DFT results

* ZnHgSe₂ [Pmc2₁]: hybrid DFT (HSE06) theoretical smallest direct gap 0.914 eV
* SnSb₂S₂Te₂ [R3m], uniaxial [11̄00] strain of +0.8%: PBE0-1/3 theoretical smallest direct gap 0.463 eV
* KSbF₆ [Fm3̄m]: HLE16 theoretical smallest direct gap 5.857 eV
* In₂LiSbTe₂ [I4̄m2]: RS-DDH theoretical smallest direct gap 1.087 eV
* BiGaSeO6 [P312], on the lattice of BiGaTeO6: hybrid DFT (HSE06) theoretical smallest direct gap 2.894 eV
* HgMgS₂ [P4̄m2], uniaxial [100] strain of -2%: hybrid DFT (HSE06) theoretical smallest direct gap 1.933 eV
* AlGa₄Sb₅ [I4̄m2]: DD-r2SCANH theoretical smallest direct gap 0.905 eV; vs experiment: Al0.2Ga0.8Sb (alloy, F-43m): band gap 0.94 eV (300 K, cast ingot, p-type 8.6e17 to 2.8e18 cm-3, optical)
* GaCuBeSe₃ [Cm]: DFT (LDA) theoretical smallest direct gap 0.501 eV
* RbSbO2 [C2/c]: hybrid DFT (HSE06) theoretical smallest direct gap 3.216 eV
* Al₃P₂As [I4̄m2]: DFT (r2SCAN) theoretical smallest direct gap 2.221 eV
* IrZnNaH₆ [F4̄3m]: DFT (PBEsol) theoretical smallest direct gap 3.342 eV
* AlInSb₂ [P3m1], under biaxial strain of -2.25% in the (0001) plane, other dimensions fixed: GW (G0W0 from PBEsol) theoretical smallest direct gap 1.107 eV
* SnCaF₆ [P312], at 16 GPa: DD-RSH-CAM theoretical smallest direct gap 12.51 eV
* SnIn₂O₅ [Cmcm]: DD-RSH-CAM+SOC theoretical smallest direct gap 4.413 eV
* YAlPAs [P3m1]: M06-2X theoretical smallest direct gap 3.943 eV
* Ag2ZnSiS4 [Pmn21], -2% biaxial strain in the (001) plane: hybrid DFT (HSE06) theoretical smallest direct gap 2.604 eV; vs experiment: unstrained Ag2ZnSiS4 (Pc): optical gap 3.28 eV (at an unstated temperature, by diffuse reflectance spectroscopy)